Calculated properties

compound	space group	theory	remark	computed energy band gap [eV]	lab value
Cs4LiAg3Te2S2	P2	HSE06+D3	-	2.09	-
trigonal C₉EuFHf₁₇N₃₅	P3m1	DFT-HSE06	-	1.50	-
tetragonal CdSe₂	P-42₁m	r2SCAN+rVV10	-	1.22	-
triclinic MnO₈P₂SrZn	P-1	r2SCAN+U	-	3.83	-
orthorhombic BiPb	Cmcm	DFT-HSE06	-	0.00	-
Na15Mg4Al7Sn4O30	P1	DFT-HSE06	-	1.32	-
tetragonal AgS₂Tm	I4₁md	DFT-HSE06	4f levels left out	1.89	-
tetragonal Al₄Cs₂ISb₃Te₂	P-4m2	DFT-HSE06	-	1.69	-
orthorhombic BaBeBiLaS₅	P2₁2₁2₁	DFT-HSE06	-	2.76	-
CuAu-ordered AgInSe2	P-4m2	DFT-HSE06	-	0.73	AgInSe2 (chalcopyrite, I-42d): band gap 1.24 eV (300 K)
monoclinic F₂Ge₄Se₇	C2	DFT-HSE06	-	2.48	-
triclinic Cs₂₄Sb₂Sn₇Te₂₃	P1	HSEsol	-	0.61	-
chalcopyrite AgAlS2	I-42d	evGW0	-	3.67	band gap 3.19 eV (the energy of the direct band-edge exciton, at 300 K, by thermoreflectance spectroscopy, on a single crystal)
orthorhombic La₂O₆W	P2₁2₁2₁	DFT-HSE06	-	4.86	-
triclinic As₉MnSb₃SiSn₅Zn₅	P1	r2SCAN+rVV10	-	0.25	-
triclinic Hf₂O₆Ti	P-1	DFT-r2SCAN	-	3.67	-